GaPd$_2$RhSc$_4$ (R$\bar{3}$m, No. 166), substitutional indium on the gallium site ($\mathrm{In_{Ga}}$), 1 in 4; vdW-DF; mean density of states in a window of roughly ±0.4 eV centred on E$_F$: 0.658 states/eV per atom
AlZnAsS (R3m, No. 160), (11$\bar{2}$0)-oriented surface, 3.9 Å film; r2SCAN+rVV10; conduction band minimum below the vacuum level: 3.12 eV
Rh$_2$ScSi (I4/mmm, No. 139), (100)-oriented surface, 8.2 Å film; HSE06; calculated E$_{gap}$: 0.00 eV
CrNiN2 (I-42d), (110) surface, 7.6 Å film; r2SCAN (remark: doubtful); net magnetic moment μ: 0.02 μ_B/atom
FeK$_2$C$_4$O$_4$ (Fddd, No. 70), substitutional manganese on the iron site ($\mathrm{Mn_{Fe}}$), 1 in 4; r2SCAN+rVV10; net spin magnetisation per cell: 1 μB; highest spin moment of any atom: 0.151 μB
Mo$_2$WV$_2$ (R$\bar{3}$m, No. 166), (10$\bar{1}$1)-oriented surface, 3.6 Å film; HSE06; mean density of states in a window of roughly ±0.2 eV centred on E$_F$: 0.842 states/eV per atom
GaScY (Pnma, No. 62), (001)-oriented surface, 8.2 Å film; r2SCAN-L; mean density of states in a window of roughly ±0.2 eV centred on E$_F$: 1.235 states/eV per atom
NiCo$_5$Rh (R3m, No. 160), (11$\bar{2}$0)-oriented surface, 5.0 Å film; r2SCAN; net magnetic moment μ: 1.64 μ_B/atom
BiSn$_3$LiTe$_5$ (R3m, No. 160), (11$\bar{2}$0)-oriented surface, 8.8 Å film; N12; conduction band minimum below the vacuum level: 3.56 eV
Sn3Ge8Si (Cm), neutral Sn interstitial, 36-atom cell; GAM; calculated energy gap between occupied and unoccupied states: 0.000 eV
FeMnTa$_2$ (Fm$\bar{3}$m, No. 225); PET-OMat-S (machine-learned potential) (remark: without LO-TO splitting); highest Γ-point phonon frequency: 238 cm⁻¹
MgSr$_3$P (Pm$\bar{3}$m, No. 221), neutral missing magnesium atom ($\mathrm{v_{Mg}}$), 40-atom cell, from the pure elements; PET-OMat-S (machine-learned potential); E$_f$: 0.13 eV
β-Y2NCl3 (C2/m); r2SCAN; volume: 22.9 Å³ per atom; vs observed: volume = 21.86 Å³/atom (diffraction)
TaNb3C2 (Pmn21); PBEsol; softest optical mode frequency at q = 0 (negative if unstable): 93.04 cm⁻¹
InSc$_2$N$_3$ (P4/nmm, No. 129), (001)-oriented surface, 13.6 Å film; PBEsol; conduction band minimum below the vacuum level: 4.12 eV
Cu$_{11}$CdAs$_4$S$_{12}$Se$_4$ (Cm, No. 8); r2SCAN; mean density of states in a window of roughly ±0.4 eV centred on E$_F$: 0.254 states/eV per atom
AlCu$_3$Ca$_4$ (Pmm2, No. 25); PBEsol; mean density of states in a window of roughly ±0.4 eV centred on E$_F$: 0.665 states/eV per atom
Ge$_5$Si$_3$ (Pm, No. 6), neutral silicon-on-germanium antisite ($\mathrm{Si_{Ge}}$) (site 5 of 5), 32-atom cell; evGW@r2SCAN; calculated maximum gap around the Fermi energy: 0.638 eV; calculated energy gap between occupied and unoccupied states: 0.638 eV
Ga$_2$Mg$_5$Ba (Immm, No. 71); LDA; mean density of states in a window of roughly ±0.4 eV centred on E$_F$: 0.416 states/eV per atom
rock salt lead selenide (Fm$\bar{3}$m, No. 225), substitutional platinum on the lead site ($\mathrm{Pt_{Pb}}$), 1 in 16; optB88-vdW (remark: doubtful); net spin magnetisation per cell: 0.342 μB; highest spin moment of any atom: 0.093 μB
Cu$_4$Ni$_4$Pd (I4/mmm, No. 139), (001)-oriented surface, 7.1 Å film; HSE06 (remark: doubtful: it includes the strain energy of another functional's geometry); surface energy per unit area: 1.05 J/m2
Mo$_2$BaF$_8$ (Immm, No. 71); HSEsol (remark: not the ground state); net magnetic moment μ: 0.55 μ_B/atom
SnPd$_7$ (Fm$\bar{3}$m, No. 225), substitutional aluminum on the tin site ($\mathrm{Al_{Sn}}$), 1 in 4; LDA; mean density of states in a window of roughly ±0.4 eV centred on E$_F$: 1.156 states/eV per atom
Cd$_3$ZnCsPAs$_2$ (Fmmm, No. 69); PBEsol (remark: doubtful: the cell and its end members may not have kept one structure); excess enthalpy over a mechanical mixture of P4/mmm CsZn$_4$PAs$_2$ and P4/mmm CsCd$_4$PAs$_2$: 19.14 meV per atom
TiCdNa$_2$O$_4$ (I$\bar{4}$, No. 82), substitutional lead on the sodium site ($\mathrm{Pb_{Na}}$) (site 2 of 2), 10% Pb; LDA (remark: doubtful); net spin magnetisation per cell: 0.360 μB; highest spin moment of any atom: 0.222 μB
BiPd$_6$Ca (P4/mmm, No. 123), substitutional strontium on the calcium site ($\mathrm{Sr_{Ca}}$), 1 in 4; PET-OMAD-S (machine-learned potential); substitution energy E$_{sub}$: 0.65 eV
ZnSrAsF (P4/nmm, No. 129), (100)-oriented surface, 4.1 Å film; r2SCAN; IP: 4.24 eV
Ni$_2$PdCo$_2$ (I4/mmm, No. 139), (110)-oriented surface, 3.6 Å film; r2SCAN; surface energy per unit area: 2.13 J/m2
Ni$_5$FeMn$_4$ (P4/mmm, No. 123), (110)-oriented surface, 7.7 Å film; r2SCAN; mean nearest-neighbor separation: 2.440 Å; distance between the top and bottom atomic planes of the slab: 6.253 Å; minimum distance between any two atoms: 2.373 Å
AlCa$_2$O$_4$ (I4/mmm, No. 139), substitutional zinc on the aluminum site ($\mathrm{Zn_{Al}}$), 1 in 5; HSE12; mean density of states in a window of roughly ±0.4 eV centred on E$_F$: 0.276 states/eV per atom
Zr5Ge3 (P63/mcm), Sn substituting for Zr (8-fold site), 1 in 20; SG4 (remark: doubtful: it includes the strain energy of another functional's geometry); substitution energy E$_{sub}$: 1.98 eV
Ti$_8$C$_5$ (R$\bar{3}$m, No. 166), substitutional chlorine on the carbon site ($\mathrm{Cl_{C}}$) (site 2 of 3), 5% Cl; r2SCAN; mean density of states in a window of roughly ±0.4 eV centred on E$_F$: 0.463 states/eV per atom